First-principles data

monoclinic SnInAg$_{5}$ [C2/c, #15], point defect Hg$_{In}$, 1 in 4 | OFR2 | N(E) within ~0.4 eV of E$_{F}$: 0.266 states/eV per atom
orthorhombic In$_{2}$TiO$_{5}$ (indium titanate) [Cmcm, #63], neutral point defect V$_{Ti}$, 32-atom cell | DFT-r2SCAN | total spin magnetic moment of the cell: 2 μB | largest single-site spin moment (m$_{max}$): 0.619 μB
Hf₄SSeTe₆ [Pm], indium substitutional on hafnium (site 2 of 4), 25% In doping | HSE06+D3(BJ) | calculated ε(lowest unoccupied) − ε(highest occupied): 0.000 eV
(001)-oriented monoclinic yttrium oxide surface, 14.0 Å film | DFT-HSE06 | ionisation energy: 3.2 eV
orthorhombic AlGa$_{3}$As$_{4}$ [Fmm2, #42] | r2SCAN+rVV10 | calculated band gap: 1.4 eV; vs measured: Ga0.75Al0.25As (alloy, F-43m): band gap 1.81 eV (film, 300 K, direct, reflectivity)
(10$\bar{1}$0)-oriented trigonal In$_{2}$PSb surface [P$\bar{3}$m1, #164], 3.4 Å film | DFT-r2SCAN | surface energy: 0.5 J m-2
hexagonal lanthanum bromide, neutral point defect O$_{i}$, 24-atom cell | DFT-r2SCAN | calculated widest band gap in the vicinity of the Fermi level: 3.000 eV | calculated ε(lowest unoccupied) − ε(highest occupied): 3.000 eV; vs measured: undoped LaBr3 (P63/m): band gap 5.9 eV
rhombohedral ZnCu$_{6}$ [R$\bar{3}$, #148], point defect Li$_{Zn}$, 1 in 4 | DFT-HSE06 | N(E) within ~0.4 eV of E$_{F}$: 0.235 states/eV per atom
(100)-oriented tetragonal TiSc$_{4}$N$_{4}$ surface [I4/m, #87], 3.5 Å film | WC | work function: 2.1 eV
(010)-oriented monoclinic SbAlTe$_{3}$ surface [P2$_{1}$/m, #11], 4.0 Å film | DFT-r2SCAN | calculated band gap: 1.9 eV
tetragonal VZrN$_{2}$ [P4/mmm, #123] | HSEsol | largest single-site spin moment (m$_{max}$): 1.888 μB
ZnAl2O4 spinel [Fd-3m], Se substituting for Zn, 1 in 4 | vdW-DF-cx (remark: doubtful: it includes the strain energy of another functional's geometry) | energy of substitution: 5.5 eV